Simulation summary

formula	symmetry	system	theory	remark	result	expt.
La3CsTe4	No. 194	-	r²SCAN+rVV10	-	bulk modulus 39 GPa	-
Ta3LiO8	No. 14	-	r²SCAN, at 300 K with vibrations	-	volume at 300 K with vibrations by r2SCAN 11.57 Å³ per atom	Ta3LiO8 (C2/c): volume 11.41 Å³/atom (diffraction)
RhLaCa2 (0 1 0)	No. 62	-	DFT (r2SCAN)	-	work function 2.66 eV	-
CoPbGe	F-43m	-	DFT-PBEsol	-	net moment 0.00 μB per atom	-
CdMgSe2	No. 115	-	DFT (r2SCAN)	-	lattice thermal conductivity in its best direction at 300 K by the Boltzmann equation in r2SCAN 8.09 W/(m K); rise in the lattice thermal conductivity in r2SCAN at 300 K with one isotope of each element 3.6 %	-
RaCu2O2	I41/amd	(103) surface	DFT (r2SCAN)	may be polar	surface energy 0.74 J/m²	-
NbInO4	No. 13	-	HSE06 with spin-orbit coupling where it matters, at 300 K	-	density-of-states mass of the electrons in HSE06 2.48 mₑ	-
MgCu2SiS4	No. 121	-	r²SCAN+rVV10	-	density 3.48 g/cm³; energy above competing phases 8 meV/atom; cohesive energy 4.24 eV/atom	MgCu2SiS4 (orthorhombic, Pmn21): density 3.392 g/cm³ (from X-ray cell)
InBiTe	No. 62	temperature: 300, bands: hse06, carriers: holes, doping: 19	perturbation theory (r²SCAN)	-	electronic permittivity, as AMSET was given it 14.5	-
Bi2Mg2Yb	No. 164	-	hybrid DFT (HSE06)	-	calculated least direct gap 0.78 eV	band gap 0.2 eV (powder, thermal gap from Arrhenius fit of intrinsic resistivity)
AlNi3O6	No. 11	gap: own, wavelength: 365, period: 100, width: 30, height: 150	Meep, on r²SCAN	-	wire-grid extinction ratio at 365 nm 16.7 dB; wire-grid transmittance at 365 nm 67 %	-
Pd6Sr2As5	No. 139	-	DFT (r2SCAN)	-	energy of formation -0.72 eV per atom	-
CuAsS2	Pnma	-	MPB, on r²SCAN with the gap of HSE06	-	shortest wavelength at which a waveguide's dispersion is anomalous 1027 nm	-
Cu2GeSeS2	No. 44	temperature: 300	hybrid DFT (HSE06)	-	lattice thermal conductivity along c at 300 K by the Boltzmann equation in HSE06 2.96 W/(m K)	-
SrSiTeO6	No. 149	-	Boltzmann equation in r²SCAN	-	share of the lattice thermal conductivity that is tunnelling between modes at 300 K by the Boltzmann equation in r2SCAN 1.59 %; ratio of the best direction's lattice thermal conductivity to the worst's at 300 K by the Boltzmann equation in r2SCAN 2.04; lattice thermal conductivity in its worst direction at 300 K by the Boltzmann equation in r2SCAN 6.29 W/(m K); mean width of the phonons, as a share of their frequency, at 300 K by the Boltzmann equation in r2SCAN 0.94 %; mean lattice thermal conductivity in r2SCAN at 300 K 10.7 W/(m K)	-
AgPr2Si3	No. 191	-	r²SCAN, from the optical spectrum	-	plasma energy of the free electrons 2.77 eV	-